{"compound": "Ge2SiC", "space_group": "P-4m2", "system": "+2.25% uniaxial strain along [110]", "method": "DFT-PBEsol", "cell volume per atom [Å3/atom]": 16.4}
{"compound": "Ge2Si7C", "space_group": "R3m", "method": "GFN1-xTB (tight binding)", "cell volume per atom [Å3/atom]": 20.2}
{"compound": "CuAu₂AsSe₄", "space_group": "I-42m", "method": "optB88-vdW", "mean density of states in a window of roughly ±0.2 eV centred on EF [states/eV per atom]": 0.523}
{"compound": "La2PdSi3", "space_group": "Pmm2", "system": "+3% biaxial strain in the (001) plane", "method": "DFT (LDA)", "computed electronic band gap [eV]": 0.00}
{"compound": "HgZn₄S₄Se", "space_group": "R3m", "method": "SCAN", "remark": "doubtful: it includes the strain energy of another functional's geometry", "E_f [eV/atom]": -0.74}
{"compound": "MgScCu₂", "space_group": "Fm-3m", "method": "DFT (LDA)", "mean density of states in a window of roughly ±0.2 eV centred on EF [states/eV per atom]": 0.667, "Fermi velocity averaged over the Fermi surface [10⁵ m/s]": 4.936}
{"compound": "Mo₂Cu", "space_group": "I4/mmm", "method": "DFT-r2SCAN", "density [g/cc]": 9.734, "mean nearest-neighbor separation [Å]": 2.663, "lattice constant a [Å]": 3.240, "unit-cell edge length c [Å]": 8.303, "average of the 14 shortest interatomic distances from the Cu site [Å]": 2.855}
{"compound": "ScIn₂N₃", "space_group": "P-3m1", "system": "-1.5% biaxial strain in the (0001) plane, other dimensions held", "method": "QSGW", "computed Eg^dir [eV]": 2.599}
{"compound": "InGa3PAs3", "space_group": "R3m", "system": "+2% uniaxial strain along [1-100]", "method": "DFT-HSE06", "computed electronic band gap [eV]": 0.74}
{"compound": "wolframite-type NiMoO₄", "method": "DFT-r2SCAN", "remark": "not the ground state; without LO-TO splitting", "highest Γ-point phonon frequency [cm-1]": 840, "expt.": "highest zone-centre phonon = 852 cm⁻¹ (polycrystal, 295 K, Raman spectroscopy)"}
{"compound": "ordered MgS₀.₅Te₀.₅", "space_group": "P3m1", "system": "at 1 GPa", "method": "DFT-HSE06", "computed Eg^dir [eV]": 2.415}
{"compound": "MgP₄O₈", "space_group": "P-1", "method": "DFT-r2SCAN", "remark": "doubtful", "harmonic average of the effective mass of holes over crystal directions [m_0]": 1.878}
{"compound": "TaRuAs", "space_group": "F-43m", "system": "+3% biaxial strain in the (111) plane", "method": "MGGAC", "computed Eg^dir [eV]": 1.087}
{"compound": "Al₂WO₆", "space_group": "P-31m", "system": "-2.4% biaxial strain in the (0001) plane", "method": "DFT-PBEsol", "cell volume per atom [Å3/atom]": 9.1}
{"compound": "In2Al2NP3", "space_group": "P3m1", "method": "GFN1-xTB (tight binding)", "cell volume per atom [Å3/atom]": 21.7}
{"compound": "HfCu₄Ga", "space_group": "F-43m", "method": "DFT-r2SCAN", "cell volume per atom [Å3/atom]": 13.6}
{"compound": "NaYW₂O₈", "space_group": "I-4", "method": "DFT-HSE06", "min. optical phonon freq. at Γ (imag. as negative) [cm-1]": 84.09}
{"compound": "ScBS₃", "space_group": "C2/m", "method": "GW (G₀W₀@HSE06)", "computed Eg^dir [eV]": 2.786}
{"compound": "MgPd₃Co₂", "space_group": "P-3m1", "method": "DFT-HSE06", "remark": "doubtful: the cell is unstable against strain in DFT", "compression modulus [GPa]": 134}
{"compound": "Ti₃Co₂Ir₃", "space_group": "P-62m", "system": "-3.6% uniaxial strain along [0001]", "method": "DFT-HSE06", "mean density of states in a window of roughly ±0.2 eV centred on EF [states/eV per atom]": 0.687, "strain energy [meV atom⁻¹]": 19.43, "uniaxial stress σ (positive in tension) [GPa]": -13.25}
{"compound": "Hf₂BiN", "space_group": "P6₃/mmc", "method": "DFT-r2SCAN", "remark": "without LO-TO splitting", "highest Γ-point phonon frequency [cm-1]": 459}
{"compound": "V₂MnRu₂Ir", "space_group": "I4/mmm", "method": "PET-OMat-S (machine-learned potential)", "remark": "not the ground state; doubtful: the cell and its end members may not have kept one structure", "energy relative to the composition-weighted average of V₂MnRu₃ and V₂MnIr₃ in their P4/mmm forms [meV atom⁻¹]": -17.13}
{"compound": "TiRhCuAl", "space_group": "F-43m", "method": "r²SCAN+rVV10", "cell volume per atom [Å3/atom]": 13.7}
{"compound": "LaCu2Ag3", "space_group": "P6/mmm", "system": "on the lattice of LaPt2Ag3", "method": "r²SCAN+rVV10", "computed electronic band gap [eV]": 0.00}